DFT results

| Crystal | Space group | Case | observed | Method | Calculated min. direct gap [eV] |
|---|---|---|---|---|---|
| BaAl4Se7 | Pc | geometry optimized at the r²SCAN+rVV10 level | - | G0W0 from PBE | 3.86 |
| chalcopyrite copper aluminum diselenide | - | geometry: r2SCAN | band gap 2.6 eV | r2SCANh | 2.20 |
| tetragonal thallium indium ditelluride | - | - | - | revPBE | 0.95 |
| rhombohedral BiI3 | R-3 | - | smallest direct gap 1.96 eV (single crystal, spectroscopic ellipsometry) | optB86b-vdW | 2.35 |
| spinel cobalt chromite | - | - | band gap 2.5 eV (single crystal, 10 K, optical conductivity onset from reflectivity) | r2SCAN | 1.71 |
| cubic perovskite barium titanate | - | - | band gap 3.41 eV (thermal gap from high-temperature equilibrium conductivity (above 600 C), conductivity minimum vs PO2) | optB88-vdW | 1.91 |
| BaSnS2 | P2_1/c | geometry optimized at the r²SCAN+rVV10 level | band gap 2.4 eV (monoclinic) | r2SCANh | 2.66 |
| α-arsenic telluride | C2/m | - | band gap 1.0 eV (monoclinic, 0 K) | r2SCANh | 0.96 |
| LiBaB9O15 | R-3c | - | - | r2SCANh | 7.11 |
| BiCu3S3 | P212121 | - | BiCu3S3 (P212121): smallest direct gap 1.18 eV (film, 80 K, optical absorption onset) | r2SCAN0 | 2.73 |
| Ba2V4Te3O18 | C2/c | - | - | HSE06, corrected for spin-orbit coupling | 4.35 |
| chalcopyrite zinc tin arsenide | - | - | band gap 0.7 eV | PBE0 | 1.24 |
| Ba3Bi2TeO9 | P-3c1 | - | - | r2SCAN0 | 4.21 |
| Tl2BiP2S7 | C2/c | geometry optimized at the r²SCAN+rVV10 level | - | HSE06 with spin-orbit coupling | 2.35 |
| zinc-blende beryllium sulfide | F-43m | - | - | rVV10 | 5.60 |
| cubic sodium chlorate | - | - | - | HSE06 | 7.70 |
| Na2SrGeS4 | R3c | on the r2SCAN structure | band gap 3.8 eV (powder, optical absorption edge) | an optimally tuned hybrid with spin-orbit coupling | 4.83 |
| BaV2O6·H2O | P2_12_12_1 | geometry: r2SCAN | - | HSE06 with spin-orbit coupling | 4.77 |
| lithium azide | C2/m | - | - | HSEsol | 5.58 |
| K2PdSe10 | Pbam | - | - | HSE06+D3 | 1.55 |
| Na2In2GeSe6 | Cc | geometry optimized at the r²SCAN+rVV10 level | band gap 2.47 eV (powder, UV-vis-NIR diffuse reflectance) | B3LYP | 2.71 |
| β-sodium disulfide | - | - | - | SCAN | 1.60 |
| antifluorite potassium sulfide | - | geometry optimized at the r²SCAN+rVV10 level | - | LC-ωPBE | 8.45 |
| Ag8GeS6 | Pna21 | - | band gap 1.4 eV (single crystal) | PBE0 | 2.19 |